Computed values

| compound | space group | case | theory | result | measured |
|---|---|---|---|---|---|
| hexagonal NbS2 | P-6m2 | 4 GPa | r2SCAN+D3(BJ) | a 3.285 Å; unit-cell parameter c 6.187 Å; theoretical density 4.510 g/cm³; avg. NN distance rNN 2.451 Å; minimum distance from S to its nearest neighbors 2.451 Å; longest center-to-vertex distance in the S coordination polyhedron 2.451 Å | NbS2 (P-6m2): a = 3.29 Å (film, 1 layer, 30 K, LEED); NbS2 (phase not stated) at ambient pressure: density = 4.4 g/cm³ |
| BeHgGe2As4 | Fmm2 | - | r2SCAN | a 7.986 Å; lattice constant b 7.994 Å; unit-cell parameter c 11.22 Å; theoretical density 6.071 g/cm³; avg. NN distance rNN 2.346 Å | - |
| trigonal Ti3VAl2N2 | P3m1 | - | r2SCAN | a 2.945 Å; unit-cell parameter c 13.51 Å; theoretical density 4.525 g/cm³; avg. NN distance rNN 2.234 Å | - |
| tetragonal TaTiCo2 | P4/mmm | uniaxial [001] strain of -1.5% | r2SCAN | a 4.388 Å; unit-cell parameter c 2.791 Å; theoretical density 10.71 g/cm³; avg. NN distance rNN 2.600 Å; minimum distance from Ta to its nearest neighbors 2.600 Å; longest center-to-vertex distance in the Ta coordination polyhedron 3.103 Å | - |
| C4Cl3CoO4Ge | R3 | - | r2SCAN+D3(BJ) | a 9.833 Å; unit-cell parameter c 8.884 Å; theoretical density 2.343 g/cm³; avg. NN distance rNN 1.501 Å; minimum distance from Cl to its nearest neighbors 2.160 Å; longest center-to-vertex distance in the Cl coordination polyhedron 2.160 Å | - |
| trigonal TiSn3SSe7 | P3m1 | - | HSE06+D3 | a 3.730 Å; unit-cell parameter c 25.11 Å; theoretical density 5.428 g/cm³; avg. NN distance rNN 2.638 Å; minimum distance from Se to its nearest neighbors 2.586 Å; longest center-to-vertex distance in the Se coordination polyhedron 2.678 Å | - |
| rhombohedral ordered Ge0.125Si0.875 | R-3m | - | r2SCAN | a 4.904 Å; unit-cell parameter c 24.84 Å; theoretical density 2.592 g/cm³; avg. NN distance rNN 2.465 Å; minimum distance from Si to its nearest neighbors 2.451 Å; longest center-to-vertex distance in the Si coordination polyhedron 2.562 Å | - |
| Al4Zr2C5 | R-3m | +0.5% uniaxial strain along [1-100] | r2SCAN | a 3.352 Å; unit-cell parameter c 40.97 Å; theoretical density 4.392 g/cm³; avg. NN distance rNN 2.090 Å; minimum distance from Al to its nearest neighbors 1.936 Å; longest center-to-vertex distance in the Al coordination polyhedron 2.157 Å | - |
| orthorhombic PdSn4 | Ccce | (001)-plane biaxial strain: +1% | r2SCAN | a 6.548 Å; lattice constant b 11.78 Å; unit-cell parameter c 6.298 Å; theoretical density 7.946 g/cm³; avg. NN distance rNN 2.812 Å; minimum distance from Sn to its nearest neighbors 2.812 Å | PdSn4 (Ccce): a = 6.442, b = 11.445, c = 6.389 Å (diffraction, on the paper's own axes) |
| orthorhombic LiMgFeO3 | Imm2 | uniaxial [001] strain of -0.75% | r2SCAN | a 2.957 Å; lattice constant b 4.082 Å; unit-cell parameter c 8.854 Å; theoretical density 4.198 g/cm³; avg. NN distance rNN 2.036 Å; minimum distance from O to its nearest neighbors 2.024 Å | - |
| L12 TiIr3 | - | 2 GPa | r2SCAN | a 3.843 Å; theoretical density 18.27 g/cm³; avg. NN distance rNN 2.717 Å | TiIr3 (L1_2, Pm-3m) at ambient pressure: a = 3.847 Å |
| monoclinic NbSn2Se6 | C2/m | 2 GPa | r2SCAN+D3(BJ) | a 13.47 Å; lattice constant b 3.668 Å; unit-cell parameter c 8.931 Å; theoretical density 6.184 g/cm³; avg. NN distance rNN 2.627 Å; minimum distance from Nb to its nearest neighbors 2.586 Å | - |
| orthorhombic VSn2 | Fddd | - | r2SCAN | a 5.505 Å; lattice constant b 9.427 Å; unit-cell parameter c 18.64 Å; theoretical density 7.921 g/cm³; avg. NN distance rNN 2.777 Å | a = 5.485, b = 9.488, c = 18.667 Å (diffraction, on the paper's own axes) |
| trigonal AlSiSb | P3m1 | (11-20)-plane biaxial strain: +1.5% | r2SCAN | a 4.225 Å; unit-cell parameter c 10.56 Å; theoretical density 3.640 g/cm³; avg. NN distance rNN 2.564 Å; minimum distance from Si to its nearest neighbors 2.493 Å; longest center-to-vertex distance in the Si coordination polyhedron 2.632 Å | - |
| hexagonal FeCo3Ni3 | P63/m | - | PBEsol | a 6.513 Å; unit-cell parameter c 3.985 Å; theoretical density 9.273 g/cm³; avg. NN distance rNN 2.436 Å; minimum distance from Co to its nearest neighbors 2.421 Å; longest center-to-vertex distance in the Co coordination polyhedron 2.485 Å | - |
| 3C-SiC | F-43m | - | PBEsol | a 4.356 Å; theoretical density 3.222 g/cm³; avg. NN distance rNN 1.886 Å; minimum distance from C to its nearest neighbors 1.886 Å; longest center-to-vertex distance in the C coordination polyhedron 1.886 Å | a = 4.36 Å (3C, 300 K), density = 3.21 g/cm³ (β (3C), 293 K) |